Calculated properties

Compound  Theory  Refractive index n  Δn  expt.
beta-lithium phosphate  r2SCAN, of the electrons alone, at long wavelengths  1.563  0.013  refractive index = 1.553 (at 589 nm, least principal value, optical mineralogy)